Calculated properties

Rh4IrPtAl6 (space group P4/mmm, tetragonal) was studied in DFT-LDA, where its density of states within about 0.4 eV of the Fermi level equals 0.313 states/eV per atom.

Within mBJ, H6InGaN2F6 (space group Cm, monoclinic) is found to have a calculated band gap of 7.82 eV.

Within DFT-LDA, Li2CdSn (space group F-43m) is found to have a formation energy of -0.39 eV per atom.

Within r²SCAN+D3(BJ), NaGaSSe (space group P3m1, trigonal) is found to have a volume of 24.0 Å³ per atom.

Within DFT (r2SCAN), CsLiZrF6 (space group P312, trigonal) ((0001) plane strained biaxially by +1.5%) is found to have a calculated band gap of 7.55 eV.

Within DFT (r2SCAN), BaSrPBr (space group R3m, rhombohedral) is found to have a volume of 34.7 Å³ per atom.

NbPt2Ni (space group I4/mmm, tetragonal) was studied in HISS, where its elastic Debye temperature equals 389.4 K.

Within DFT-LDA, GeCl3F3Si (space group C2/m, monoclinic) (remark: doubtful) is found to have a hole mass (harmonic mean over directions) of 1.849 m_e.

CuCoPtPd (space group Pmmm, orthorhombic) was studied in EAM (force field), where its shear modulus (Hill average) equals 57.24 GPa, its Young's modulus (Hill average) equals 156.7 GPa, its Poisson's ratio (Hill average) equals 0.368, its longitudinal speed of sound in a polycrystal equals 4.497 km/s, its transverse speed of sound in a polycrystal equals 2.052 km/s and its elastic Debye temperature equals 293.2 K.

Within PET-OMat-S (machine-learned potential), Ag3AlS4 (space group Pc, monoclinic) is found to have a volume of 22.5 Å³ per atom.

Au3AgIn3Sb2 (space group C2221, orthorhombic) was studied in hybrid DFT (HSE06), where its formation energy equals -0.12 eV per atom.

CdZn4S2Se3 (space group Imm2, orthorhombic) was studied in r²SCAN+rVV10, where its mean electron effective mass equals 0.14 electron masses.

rhombohedral silver fulminate (AgNCO) was studied in HSE06+D3(BJ), where its calculated band gap equals 4.33 eV.

GaAl4BP6 (space group P3m1, trigonal) (same cell size and shape as GaAl4BAs6) was studied in DFT (r2SCAN), where its elastic constant C33 equals 148.7 GPa, its elastic constant C44 equals 46.12 GPa, its Poisson's ratio (Hill average) equals 0.177, its longitudinal speed of sound in a polycrystal equals 6.985 km/s, its transverse speed of sound in a polycrystal equals 4.376 km/s and its elastic Debye temperature equals 516.9 K.

Within DFT (PBEsol), Ti6Sc2N (space group P-3m1, trigonal) (remark: doubtful: the average over energy may be far from the value at the Fermi level itself, and can even change the other way) is found to have a density of states within about 0.2 eV of the Fermi level of 1.107 states/eV per atom.

Within B3LYP, Ba2TiSnO6 (space group Fm-3m, cubic) ((001) plane strained biaxially by -2.25%) is found to have a calculated band gap of 5.10 eV.

AgAlPbTe4 (space group I-4) was studied in DFT (r2SCAN), where its density of states within about 0.2 eV of the Fermi level equals 0.088 states/eV per atom.

Within HSE06+D3(BJ), C7H10N2O2 (space group P-1, triclinic) (at 6 gigapascals) is found to have a calculated band gap of 5.54 eV.

Ta7Mo (space group R-3m, rhombohedral) (under uniaxial strain of +2.4% in the [1-100] direction) was studied in DFT (PBEsol), where its density of states within about 0.2 eV of the Fermi level equals 1.165 states/eV per atom, its energy relative to the unstrained cell equals 5.611 meV/atom and its uniaxial stress, positive in tension equals 4.401 GPa.

In2Cu (space group P-3m1, trigonal) was studied in DFT (r2SCAN), where its density of states within about 0.2 eV of the Fermi level equals 0.358 states/eV per atom.

Within SevenNet-l3i5 (machine-learned potential), PbLa2O4 (space group Cmcm, orthorhombic) is found to have a formation energy of -2.64 eV per atom.

Within QSGW, carbonyl sulphide (space group R3m, rhombohedral) (at 0.5 gigapascals) is found to have a calculated band gap of 9.25 eV.

Sc3AlGaN5 (space group Imm2) was studied in DFT-LDA, where its calculated smallest direct gap equals 0.955 eV.

Within MACE-MPA-0 (machine-learned potential), WRhNi2 (space group I4/mmm, tetragonal) ((100) plane strained biaxially by -1%) is found to have an energy relative to the unstrained cell of 2.997 meV/atom and a mean in-plane stress, positive in tension of -3.797 GPa.

MoTaS2Te2 (space group P-6m2) was studied in PET-OMat-S (machine-learned potential) (remark: doubtful: it includes the strain energy of another functional's geometry), where its formation energy equals -0.65 eV per atom.

Within PBE0, CaCu3SiGe3O12 (space group R-3, rhombohedral) is found to have a largest spin moment on one atom of 0.731 μB.

RbLaSe2 (space group R-3m, rhombohedral) was studied in DFT (PBEsol), where its hole mass (harmonic mean over directions) equals 0.596 m_e, its shear modulus (Hill average) equals 19.83 GPa, its Young's modulus (Hill average) equals 49.96 GPa, its elastic constant C11 equals 67.07 GPa and its elastic constant C12 equals 20.46 GPa.

zirconium(IV) oxide (space group Pca21, orthorhombic) ([010], [100] shear strain component = +3%) was studied in mBEEF (remark: doubtful), where its mean electron effective mass equals 1.94 electron masses.

Within DFT-LDA, C2H12Ga2N2 (space group P21/c) (at 8 GPa) is found to have a calculated smallest direct gap of 4.189 eV.

Within DFT (PBEsol), normal spinel magnesium aluminium oxide (under uniaxial strain of +1.5% in the [111] direction) is found to have a volume of 9.6 Å³ per atom. Experimentally, unstrained MgAl2O4 (Fd-3m) has a volume of 9.87 Å³/atom (diffraction).

Within hybrid DFT (HSE06), KAlSiO4 (space group I-4, tetragonal) ((001) plane strained biaxially by -0.5%) is found to have an onset of strong absorption (10 per μm) of 8.456 eV, a reflectance at 589 nm of 3.666 %, a refractive index at 589 nm of 1.474, an extinction coefficient at 589 nm of 0.000, a refractive index at 193 nm of 1.581 and an extinction coefficient at 193 nm of 0.000. When unstrained KAlSiO4 (kaliophilite) is measured, the refractive index is 1.532 (at 589 nm).

Within DFT (r2SCAN), MgCoSn2O6 (space group R3, rhombohedral) is found to have a formation energy of -1.91 eV per atom.